compound & space group & system & experiment & functional & remark & computed energy gap [eV] \\
\hline
PdRuLa$_2$ & Amm2, no. 38 & - & - & HISS & - & 0.0 \\
OsSrNa$_2$O$_6$ & Fm$\bar{3}$m, no. 225 & - & - & HSE06 & - & 2.0 \\
Al$_2$GaP$_3$ & I$\bar{4}$m2, no. 119 & under 0.5 GPa & - & HSE06 & - & 2.3 \\
ZnSnAs2 & P-4m2 & - & ZnSnAs2 (sphalerite): band gap 0.7 eV (298 K, high-temperature form, approximate) & r2SCAN & doubtful: the gap is so narrow that the bands may be crossed or inverted & 0.1 \\
WPt5 & P-62m & at 1.5 GPa & - & HSE06 & - & 0.0 \\
CeRbS$_2$ & R$\bar{3}$m, no. 166 & - & - & PBEsol & - & 0.0 \\
NiPtFe & I4mm, no. 107 & (110)-plane biaxial strain: +2.4%, cell clamped out of plane & - & SCAN & - & 0.0 \\
V$_4$CN$_3$ & Pmm2, no. 25 & lattice parameters set to Ta$_4$CN$_3$ values & - & PBEsol+DMFT & - & 0.0 \\
Nb2C & P-3m1 & - & NbC0.5 (alloy, orthorhombic): band gap 0 eV (a metal, no gap) & HSE03 & - & 0.0 \\
AlZn$_2$Y$_3$ & C2/m, no. 12 & - & - & PBEsol & - & 0.0 \\
NbCs$_3$SeTe$_3$ & R3m, no. 160 & - & - & HSE06 & - & 2.1 \\
cubic BAs & F-43m & -1% uniaxial strain along [001] & unstrained BAs (zincblende, F-43m): band gap 1.82 eV & evGW0@r²SCAN & - & 1.8 \\
Ca$_3$GeO & Imma, no. 74 & +2.25% (001) biaxial strain & Ca3GeO (Imma): optical gap 0.8 eV (from a Tauc plot for a direct gap, at room temperature, by diffuse reflectance, on a pressed powder) & PBEsol & - & 0.0 \\
CoCu7 & Fm-3m & - & - & BLYP & not the ground state & 0.0 \\
Heusler TiRu2Sn & Fm-3m & - & - & SCAN & - & 0.2 \\
B2 barium monotelluride & - & under 6 GPa & - & PBEsol & doubtful: two programs disagree under PBEsol & 0.3 \\
cubic FeVSb & - & - & - & GW (G₀W₀@PBEsol) & - & 0.4 \\
K$_2$CsAs & Fm$\bar{3}$m, no. 225 & - & - & PBEsol+D3 & - & 1.0 \\
MoNbN & P4/nmm, no. 129 & -2% (001) biaxial strain & - & HSE06 & - & 0.0 \\
CoIr$_3$ & Pm$\bar{3}$m, no. 221 & - & - & PBEsol+SOC & - & 0.0 \\
Ti3TaC & Pm-3m & - & - & HISS & - & 0.0 \\
BaPbF4 & P4/mmm & - & - & PBEsol & - & 3.9 \\
In$_3$RuBa & Pm$\bar{3}$m, no. 221 & - & - & PBEsol+DMFT & - & 0.0 \\
Al$_3$PAs$_2$ & P3m1, no. 156 & lattice parameters set to Al$_3$PSb$_2$ values & - & LAK & - & 1.5 \\
GaY$_3$Se$_2$ & Immm, no. 71 & +1% (001) biaxial strain & - & r2SCAN & - & 0.0 \\
Cd2SeTe & R-3m & - & - & r2SCAN & - & 0.0 \\
GaB3As3Sb & P3m1 & - & - & B3LYP & - & 1.2 \\
PtRbCsC$_2$ & P3m1, no. 156 & - & - & HSE06 & - & 2.0 \\
ordered KInSi$_{1.5}$Ge$_{0.5}$O$_6$ & P1, no. 1 & - & - & r2SCAN & - & 4.0 \\
Pd3Zn & Pm-3m & +1.5% biaxial strain in the (001) plane, other dimensions held & - & HSE12 & - & 0.0 \\
γ-indium(II) selenide & - & under uniaxial strain of -2% in the [1$\bar{1}$00] direction & unstrained InSe (γ, R3m): band gap 1.26 eV (single crystal, 300 K, direct) & DD-RSH-CAM & - & 1.6 \\
Ga$_2$SSe$_2$ & Imm2, no. 44 & -1% (001) biaxial strain & - & M06 & - & 3.1 \\